## orthorhombic intermetallic Mg5HfPt6 (Cmmm)
DFT-r2SCAN results
cell volume per atom: 16.0 Å³/atom

## C14H10BrN3O3 (P1)
r2SCAN+rVV10 results
per-atom electron population of the occupied N(2p) states: 2.9
occupied N 2p band center relative to the valence band maximum: -5.75 eV
per-atom electron population of the occupied Br(4p) states: 5.0
occupied Br 4p band center relative to the valence band maximum: -2.11 eV

## alpha-Na3UO4
r2SCAN+U results
formation energy relative to the convex hull: 6 meV per atom
density ρ: 5.65 g/cm³

## orthorhombic calcium europium chloride (CaEuCl4) (Cmmm)
DFT-HSE06 results
computed Eg^dir: 3.58 eV

## tetragonal Pd6 Sb1 Sn1 Te1 (I4mm)
DFT-r2SCAN results
cell volume per atom: 18.8 Å³/atom

## tetragonal intermetallic VMnRu2 (P4/mmm)
DFT-r2SCAN results
elastic tensor component C11: 371 GPa
elastic tensor component C12: 174 GPa
elastic tensor component C13: 161 GPa
elastic tensor component C33: 285 GPa
elastic tensor component C44: 106 GPa
elastic tensor component C66: 125 GPa

## rhombohedral potassium cerium magnesium selenide (K3Ce3MgSe8) (R-3m)
r2SCAN+rVV10 results
plasma frequency: 0.13 eV
rms Fermi velocity ⟨v_F²⟩^(1/2): 0.12 ×10⁵ m/s
ρλ: 422 ×10⁻¹⁶ Ω m²
lowest Drude plasma frequency: 0.01 eV
highest plasma frequency ωp in any direction: 0.15 eV
best-axis ρλ: 283 ×10⁻¹⁶ Ω m²

## hexagonal barium tungsten oxide (BaW6O18) (P6mm)
r2SCAN+U results
formation energy from the elements: -2.32 eV atom⁻¹

## trigonal ordered Hf0.5Zr0.5ZnGa (P-3m1)
DFT-r2SCAN results
principal EFG component Vzz at the Hf site: -24.2 ×10²¹ V/m²
EFG asymmetry parameter η at the Hf site: 0.00
absolute value of the nuclear quadrupole coupling constant of hafnium: 1969 MHz
highest NQR transition frequency for Hf: 422 MHz
principal EFG component Vzz at the Zr site: -10.2 ×10²¹ V/m²
EFG asymmetry parameter η at the Zr site: 0.00

## Na3PaU2N6 (C2/m)
DFT-r2SCAN results
me* along b: 4.3 m_0
conduction-band effective mass along a: 4.5 m_0
effective electron mass along c*: 49 m_0

## tetragonal strontium platinum aluminum germanide (SrPt2AlGe) (P4/nmm)
DFT-r2SCAN results
bulk modulus B0: 105 GPa

## tetragonal intermetallic CaSc2Ga9 (P4/mmm)
DFT-r2SCAN results
average atomic basin volume of calcium from Bader analysis: 12.4 Å³
average atomic basin volume of scandium from Bader analysis: 11.4 Å³
average atomic basin volume of gallium from Bader analysis: 19.8 Å³

## monoclinic palladium platinum germanide (Pd8Pt2Ge) (C2/m)
DFT-r2SCAN results
optical reflectivity R at 450 nm: 64 %
optical reflectivity R at 550 nm: 68 %
optical reflectivity R at 633 nm: 71 %
optical reflectivity R at 650 nm: 72 %

## monoclinic chromium sulfide (Cr5S8) (C2/m)
DFT-r2SCAN results
mean net atomic charge of Cr from Bader analysis: 1.40 e
mean net atomic charge of S from Bader analysis: -0.87 e

## tetragonal intermetallic Ag3Sn (I4/mmm)
DFT-r2SCAN results
unscreened Drude plasma energy: 7.02 eV
minimum principal-axis bare plasma energy ħω_p,min: 6.57 eV
lowest plasmon energy ħω_pl: 9.10 eV
plasmonic quality factor −ε1/ε2 at 633 nm: 0.64
absorptance averaged over the solar spectrum in the opaque limit: 26 %
daylight transmission at 10 nm thickness: 23 %

## V5NiRh6 (Immm)
DFT-r2SCAN results
magnetization M: 0.00 μ_B/atom

## Sc6RuPd5 (Cmmm)
DFT-r2SCAN results
G-modulus: 38.6 GPa
Young's modulus: 105 GPa
ν: 0.36
density ρ: 7.12 g/cm³
hydrostatic bulk modulus: 127 GPa
elastic anisotropy index Aᵁ: 0.35

## tetragonal Ag2 O5 S2 Sc2 Sr3 (I4/mmm)
DFT-r2SCAN results
formation energy from the elements: -2.64 eV atom⁻¹

## Na2LiTaS4 (P-42m)
r2SCAN+rVV10 results
me*: 2.10 m_0

## La4Zr3O12 (P1)
DFT-r2SCAN results
me*: 2.10 m_0

## SrPbGeO4 (P212121)
DFT-r2SCAN results
principal EFG component Vzz at the Sr site: 5.70 ×10²¹ V/m²
EFG asymmetry parameter η at the Sr site: 0.18
absolute value of the nuclear quadrupole coupling constant of strontium: 42.0 MHz
highest NQR transition frequency for Sr: 6.99 MHz
principal EFG component Vzz at the Pb site: -32.4 ×10²¹ V/m²
EFG asymmetry parameter η at the Pb site: 0.40

## trigonal intermetallic Ba2Pd4InSn (P-3m1)
DFT-r2SCAN results
worst-axis resistivity scaling figure of merit ρ0 × λ: 186 ×10⁻¹⁶ Ω m²

## orthorhombic As3 Ga5 Se3 (Pmm2)
r2SCAN+rVV10 results
formation energy from the elements: -0.55 eV atom⁻¹

## fluorite-type manganese(II) fluoride
r2SCAN+U shifted to the HSE06 gap results
long-wavelength refractive index: 1.55
high-frequency relative permittivity: 2.39
RI at 589 nm: 1.56
V-number: 74
photon energy hν at the 1 per micron onset of direct absorption: 6.37 eV
computed absorption onset relative to the band gap: 1.07 eV
experiment: MnF2 (P42/mnm): refractive index = 1.4 (single crystal, at 6000 nm); MnF2 (rutile, P42/mnm): electronic permittivity = 2.25 (single crystal, along c, infrared reflectivity)

## K2TlPaF8 (I-4m2)
DFT-r2SCAN results
per-atom electron population of the occupied Pa(6d) states: 1.3
occupied Pa 6d band center relative to the valence band maximum: -4.08 eV
per-atom electron population of the occupied Pa(5f) states: 1.3
occupied Pa 5f band center relative to the valence band maximum: -3.01 eV
per-atom electron population of the occupied F(2p) states: 5.5
occupied F 2p band center relative to the valence band maximum: -2.83 eV

## orthorhombic rubidium gold sulfide (RbAuS) (Cmcm)
r2SCAN+rVV10 results
distance between the nearest gold and sulfur atoms: 2.32 Å
distance between the nearest rubidium and sulfur atoms: 3.34 Å

## hexagonal lanthanum copper indium germanide (La3CuIn3Ge2) (P-62m)
DFT-r2SCAN results
g(EF): 0.57 per eV per atom

## monoclinic intermetallic Mo2CoPt8 (C2/m)
DFT-r2SCAN results
mean net atomic charge of Mo from Bader analysis: 1.10 e
mean net atomic charge of Co from Bader analysis: 0.71 e
mean net atomic charge of Pt from Bader analysis: -0.36 e

## 2H-chromium disulfide
r2SCAN+rVV10 results
distance between the nearest chromium and sulfur atoms: 2.31 Å

## monoclinic indium titanium telluride (InTi3Te6) (P2_1/m)
r2SCAN+rVV10 results
D(EF) with spin-orbit interaction: 0.41 per eV per atom

## tetragonal intermetallic Hf3Pt12Zn (P4/mmm)
DFT-r2SCAN results
Hf 5d partial density of states at the Fermi level per eV per Hf atom: 0.14
Pt 5d partial density of states at the Fermi level per eV per Pt atom: 0.46
Zn 3d partial density of states at the Fermi level per eV per Zn atom: 0.006

## monoclinic Cu2 S1 Se2 Zr1 (C2/m)
DFT-r2SCAN results
G-modulus: 22.3 GPa
Young's modulus: 58.1 GPa
ν: 0.31
density ρ: 5.43 g/cm³
hydrostatic bulk modulus: 45.5 GPa
elastic anisotropy index Aᵁ: 0.93